Simulation summary

Crystal	Space group	Case	Functional	Remark	Result	experimental value
Zr3CN2	P-62m	-	PET-OMAD-S (machine-learned potential)	without LO-TO splitting	maximum zone-center phonon frequency (no LO-TO splitting) 505 cm⁻¹	-
RhNiAg4	Pmmm	in the RhPdAg4 lattice	DFT (PBEsol)	-	lowest optical-branch frequency at the BZ center (negative for an imaginary mode) 52.43 cm⁻¹	-
A15 Ta3Au	-	-	PET-OMAD-S (machine-learned potential)	-	cell volume per atom 17.3 Å³ per atom	volume = 17.78 Å³/atom (diffraction)
Ca3SeC3	Cmmm	+1% uniaxial strain parallel to [010]	vdW-DF-C09	without LO-TO splitting	maximum zone-center phonon frequency (no LO-TO splitting) 1659 cm⁻¹	-
Ba2RuAlO6	Fm-3m	+1.5% shear strain between [110] and [001]	DFT (PBEsol)	not the ground state	calculated energy band gap 0.00 eV	-
Rh3P3I5Br	P31m	-	r²SCAN+D3(BJ)	-	formation energy from the elements -0.54 eV per atom	-
Hg2Al	P2_1/m	-	PET-OMAD-S (machine-learned potential)	-	formation energy from the elements 0.04 eV per atom	-
BaLuO6Br	P312	-	DFT-LDA	doubtful	reciprocal of the direction-averaged inverse hole effective mass 4.045 m₀	-
Li2Ba2ZrSe4S	Cm	-	optB88-vdW	doubtful: it includes the strain energy of another functional's geometry	ΔH_mix relative to Li2Ba2ZrS5 (C2/m) and Li2Ba2ZrSe5 (C2/m) 8.459 meV atom⁻¹	-
BaCaC4N4S4	C2	-	hybrid DFT (HSE06)	-	lowest optical-branch frequency at the BZ center (negative for an imaginary mode) 43.07 cm⁻¹	-
GaAl5PAs5	P3m1	-	GW (G₀W₀@r²SCAN)	-	calculated energy band gap 2.18 eV	-
Cu2CdSiSTe2Se	Cm	+2.4% shear strain between [100] and [010]	DFT (PBEsol)	-	calculated energy band gap 0.28 eV	-
GeSi9C2	Pmm2	-	revTPSS	-	average DOS within approximately ±0.4 eV of the Fermi level 0.064 states/eV per atom	-
Fe5Ga	C2/m	-	PBEsol+DMFT	-	calculated energy band gap 0.00 eV	-
Hg4CdSe4Te	Imm2	-	MACE-MPA-0 (machine-learned potential)	-	formation energy from the elements -0.28 eV per atom	-
CuHg2InTeS3	P1	in the CuHg2GaTeS3 lattice	hybrid DFT (HSE06)	-	calculated energy band gap 0.77 eV	-